Calculations on Ag2TaNbO6 in #146 with LAK yield a computed minimum direct energy gap of 2.539 eV. Calculations on Zn2Ge in #225 with PBEsol yield a volume of 17 A^3/atom. Calculations on Hg3SeTe2 in Imm2 (on the lattice of Cd3SeTe2) with PET-MAD-S 1.6 (machine-learned potential) (remark: without LO-TO splitting) yield a highest Γ-point phonon frequency of 164 cm^-1. In the lab, SnO2 (P42/mnm) shows a bulk modulus of 218 GPa (rutile, K' fixed at 7). Calculations on cassiterite (tin dioxide) with r2SCAN yield an incompressibility of 215 GPa. With PBEsol, we obtain for Ge2SiN4 in #6 (+3% equibiaxial strain in (001)) a volume of 12 A^3/atom. With MACE-MPA-0+D3(BJ) (machine-learned potential), we obtain for stannite-type CZTS (+1.6% strain along the [001] axis, no transverse cell relaxation) an E_strained − E_unstrained of 1.451 meV per atom and a uniaxial stress (+ tensile, − compressive) of 1.451 GPa. With LDA, we obtain for nickel disilicide (NiSi2) in #225 a N(E) within ~0.2 eV of EF of 0.295 states/eV per atom and a Fermi-surface average of vF of 6.795 10⁵ m/s. With RPBE, we obtain for a nanosheet of Cd2SeTe an E_f of -0.3 eV per atom. Calculations on AlGaSb2 in #156 with HSE06@PBE yield a computed band gap of 0.8 eV. With PBEsol, we obtain for MoTiC2 in #156 a density ρ of 6.042 g/cm^3, an average nearest-neighbor distance of 2.040 Å, a unit-cell parameter a of 3.530 Å, a lattice parameter c of 8.548 Å and a ⟨d⟩ from the Ti site to its 4 NNs of 2.060 Å. With GFN1-xTB (tight binding), we obtain for WNb3S7Se in #156 a volume of 17 A^3/atom. In experiments on CrN (Fm-3m), the ordered moment is 2.4 μB (for Cr, in the orthorhombic phase below the Néel point, by neutron diffraction). Calculations on rock-salt CrN in Fm-3m with MS2 (remark: not the ground state) yield a N(E) within ~0.2 eV of EF of 0.566 states/eV per atom, a Fermi-surface average of vF of 2.355 10⁵ m/s, a spin polarization around the Fermi energy of 74.15 % and a maximum site-projected spin moment of 2.710 Bohr magnetons. With SevenNet-0 (machine-learned potential), we obtain for Cu3Ni in #221 a G_Hill of 41.70 GPa, a polycrystalline Young's modulus (Hill) of 114.6 GPa, an elastic modulus C11 of 188.8 GPa, an elastic modulus C12 of 132.7 GPa, an elastic modulus C44 of 54.40 GPa and a VRH Poisson's ratio of 0.374. With PBEsol, we obtain for TaNb3P4 in #9 (Cc configuration, 38% heteroatomic pairs) a total-energy difference E − E(ordered C2) of 0.100 meV per atom. Calculations on BaSrHfNbO6 in #216 with PBEsol yield a N(E) within ~0.2 eV of EF of 0.216 states/eV per atom. Calculations on W4SeTe7 in #6 (+1.5% equibiaxial strain in (001)) with r²SCAN+D3(BJ) yield a N(E) within ~0.4 eV of EF of 0.248 states/eV per atom, an E_strained − E_unstrained of 6.189 meV per atom and a mean in-plane stress (negative in compression) of 2.467 GPa.